DFT results

[r2SCAN meta-GGA] Ti8CuRuRh2 in I4/mmm: mass density = 6.873 g/cc, average nearest-neighbor distance = 2.665 angstrom, lattice parameter a = 4.297 angstrom, c = 19.71 angstrom, average distance from the Ti site to its 14 nearest neighbors = 2.890 angstrom
[r2SCAN meta-GGA] MgAuCu2 in I4/mmm: mass density = 10.07 g/cc, average nearest-neighbor distance = 2.726 angstrom, lattice parameter a = 3.856 angstrom, average distance from the Au site to its 12 nearest neighbors = 2.728 angstrom
[r2SCAN meta-GGA] BeCd2S3 in I-4m2: mass density = 4.290 g/cc, average nearest-neighbor distance = 2.356 angstrom, lattice parameter a = 3.837 angstrom, c = 17.35 angstrom, average distance from the Be site to its 4 nearest neighbors = 2.197 angstrom
[DFT (PBEsol)] AuGeBi in P3m1: mass density = 11.46 g/cc, average nearest-neighbor distance = 2.681 angstrom, lattice parameter a = 4.039 angstrom, c = 4.907 angstrom, average distance from the Ge site to its 3 nearest neighbors = 2.577 angstrom
[r2SCAN meta-GGA] RhPt4Au4 in I4/mmm: mass density = 19.21 g/cc, average nearest-neighbor distance = 2.784 angstrom, lattice parameter a = 8.485 angstrom, c = 4.013 angstrom, mean Pt–neighbor distance (12 nearest neighbors) = 2.826 angstrom, mean Rh–neighbor distance (12 nearest neighbors) = 2.801 angstrom
[HSE06 hybrid DFT] K2GeAs2 in Ibam: mass density = 3.200 g/cc, average nearest-neighbor distance = 2.843 angstrom, lattice parameter a = 7.064 angstrom, unit-cell parameter b = 13.40 angstrom, c = 6.594 angstrom, mean K–neighbor distance (10 nearest neighbors) = 3.611 angstrom; vs expt.: a = 7.028, b = 13.292, c = 6.548 Å (diffraction, on the paper's own axes)
[r2SCAN meta-GGA] YNiGe in P4/nmm: mass density = 6.629 g/cc, average nearest-neighbor distance = 2.589 angstrom, lattice parameter a = 4.143 angstrom, c = 6.428 angstrom, average distance from the Y site to its 10 nearest neighbors = 2.989 angstrom
[r2SCAN meta-GGA] Y3InN in Pm-3m, +2.25% biaxial strain in the (001) plane: mass density = 5.705 g/cc, average nearest-neighbor distance = 2.620 angstrom, shortest bond length from Y to its first coordination sphere = 2.380 angstrom, longest Y bond length in the first coordination shell = 2.459 angstrom, relative change in the (001) interplanar spacing = -1.043 %
[r2SCAN meta-GGA] zirconium dialuminide (ZrAl2) in P6/mmm: mass density = 4.476 g/cc, average nearest-neighbor distance = 2.699 angstrom, mean Al–neighbor distance (3 nearest neighbors) = 2.545 angstrom; vs expt.: ZrAl2 (C14, MgZn2 type Laves phase, P63/mmc): density 4.56 g/cm³ (calculated from X-ray cell)
[r2SCAN meta-GGA] AgCd2GaSe3S in Cm: mass density = 5.374 g/cc, average nearest-neighbor distance = 2.438 angstrom, lattice parameter a = 8.505 angstrom, unit-cell parameter b = 8.515 angstrom, c = 7.097 angstrom, angle β between the conventional lattice vectors a and c = 126.2 deg
[r2SCAN meta-GGA] potassium hexafluorotantalate (KTaF6) in R-3m: mass density = 4.466 g/cc, average nearest-neighbor distance = 2.021 angstrom, lattice parameter a = 7.552 angstrom, c = 7.544 angstrom, minimum nearest-neighbour distance for Ta = 1.906 angstrom
[r2SCAN+D3(BJ)] aluminum monoselenide (AlSe) in P63/mmc: mass density = 3.746 g/cc, average nearest-neighbor distance = 2.605 angstrom, lattice parameter a = 4.513 angstrom, c = 5.326 angstrom, minimum nearest-neighbour distance for Al = 2.605 angstrom
[r2SCAN meta-GGA] ordered GaP0.4As0.4Sb0.2 in Imm2: mass density = 4.964 g/cc, average nearest-neighbor distance = 2.439 angstrom, lattice parameter a = 4.014 angstrom, unit-cell parameter b = 4.014 angstrom, average distance from the Ga site to its 4 nearest neighbors = 2.458 angstrom
[r2SCAN meta-GGA] TiMoGe in Pmm2: mass density = 7.684 g/cc, average nearest-neighbor distance = 2.600 angstrom, lattice parameter a = 3.313 angstrom, unit-cell parameter b = 4.045 angstrom, c = 6.981 angstrom, Mo-site bond distance averaged over the first neighbor shell = 2.652 angstrom
[r2SCAN meta-GGA] Sc2SbTe in P4/mmm: mass density = 5.545 g/cc, average nearest-neighbor distance = 2.935 angstrom, lattice parameter a = 4.160 angstrom, c = 5.870 angstrom, minimum nearest-neighbour distance for Sc = 2.935 angstrom
[DFT (PBEsol)] Li4CaN2 in I41/amd: mass density = 1.800 g/cc, average nearest-neighbor distance = 2.017 angstrom, lattice parameter a = 3.738 angstrom, c = 25.31 angstrom, average distance from the Ca site to its 6 nearest neighbors = 2.524 angstrom